Cs2Na3H5 (C2/m)
functional: r2SCAN+D4
calculated minimum direct band gap: 3.377 eV

Ba4N2HI (R-3m)
functional: PBE0+SOC
calculated minimum direct band gap: 2.768 eV

tetragonal lanthanum vanadate (I41/amd)
functional: HSE06 hybrid DFT
calculated minimum direct band gap: 4.609 eV

GaSb3Se4Te2 (R3m), +0.8% biaxial strain in the (0001) plane
functional: HISS
calculated minimum direct band gap: 0.745 eV

Al3AsSb2 (I-4m2), biaxially strained by -3.6% in the (001) plane, cell otherwise fixed
functional: HSE06 hybrid DFT
calculated minimum direct band gap: 1.640 eV

Sr2PbS3 (P-3m1)
functional: HSE06 hybrid DFT
calculated minimum direct band gap: 2.768 eV
mh* (harmonic average over directions): 0.493 m_0

RbPCl6 (C2/m)
functional: HSE06 hybrid DFT
calculated minimum direct band gap: 3.378 eV
mh* (harmonic average over directions): 1.880 m_0

HfThI8 (I-4m2)
functional: EV93
calculated minimum direct band gap: 1.833 eV

Ba2SH2 (P-3m1), pressure: 1.5 GPa
functional: DD-r2SCANH
calculated minimum direct band gap: 4.258 eV

K4Cu4SeS3 (Imm2), -1.2% biaxial strain in the (010) plane
functional: DFT-LDA
calculated minimum direct band gap: 0.269 eV

AgPbP (R3m)
functional: HSE06 hybrid DFT
calculated minimum direct band gap: 1.082 eV

mercury(II) molybdate (HgMoO4) (C2/c), under uniaxial strain of +1.6% in the [100] direction
functional: r2SCAN0
calculated minimum direct band gap: 4.713 eV

Sr3LaY3O9 (R3)
functional: HSE06 hybrid DFT
calculated minimum direct band gap: 5.035 eV

Cs2LaBiTe4 (P2/m)
functional: HISS
calculated minimum direct band gap: 2.424 eV

AgMgInS3 (Cm)
functional: HISS+SOC
calculated minimum direct band gap: 2.346 eV

Na2Ga2OSe3 (C2)
functional: HISS
calculated minimum direct band gap: 3.569 eV

Sn3SiO8 (Cmmm), on the lattice of Sn3GeO8
functional: HISS+SOC
calculated minimum direct band gap: 4.302 eV

Sc2CF2 (R-3m)
functional: HSE06+D3
calculated minimum direct band gap: 2.407 eV

BaScTe2F (P4/mmm)
functional: HSE06 hybrid DFT
calculated minimum direct band gap: 0.899 eV

B3N2P (Imm2), biaxially strained by +3.6% in the (100) plane
functional: evGW0@r2SCAN
calculated minimum direct band gap: 1.441 eV

BiPSe3 (R3m), pressure: 3 GPa
functional: DFT-LDA
remark: doubtful: the k-points may have missed a band edge, or a crossing of bands
calculated minimum direct band gap: 0.443 eV

CsZnTlH4 (I4mm)
functional: DSH
calculated minimum direct band gap: 3.850 eV

Na3AgO2 (Ibam)
functional: HISS+SOC
calculated minimum direct band gap: 3.093 eV

NaAgS (F-43m)
functional: mBEEF
calculated minimum direct band gap: 0.986 eV

Cs2PdS2 (Immm)
functional: HSE06 hybrid DFT
calculated minimum direct band gap: 2.634 eV

KSbS2 (C2/c), +0.75% uniaxial strain along [010]
functional: B1WC
calculated minimum direct band gap: 2.477 eV
experiment: unstrained KSbS2 (C2/c): band gap 1.67 eV (polycrystal, 300 K, database entry flagged as not calculated)

AsTaO4 (I41/a)
functional: HSE06 hybrid DFT
calculated minimum direct band gap: 3.596 eV

AlN (F-43m), -1% biaxial strain in the (001) plane
functional: GW (G0W0 from PBE)
calculated minimum direct band gap: 5.722 eV
experiment: AlN (F-43m): smallest direct gap 5.93 eV (film, spectroscopic ellipsometry)

Mg2GeO4 (Fd-3m), +3.6% uniaxial strain along [001]
functional: HSE06 hybrid DFT
calculated minimum direct band gap: 5.058 eV
experiment: Mg2GeO4 (spinel, Fd-3m): optical gap 5.1 eV (film, spectroscopic ellipsometry)

Mg2Zn2S3Se (Pm), under uniaxial strain of -1.6% in the [010] direction
functional: PBEsol+D3(BJ)
calculated minimum direct band gap: 2.257 eV

SiGeO4 (P1), biaxially strained by +1% in the (100) plane, cell otherwise fixed
functional: LAK
calculated minimum direct band gap: 5.223 eV

Ga2BN2P (Imm2), under uniaxial strain of +2% in the [001] direction
functional: AM05
calculated minimum direct band gap: 1.300 eV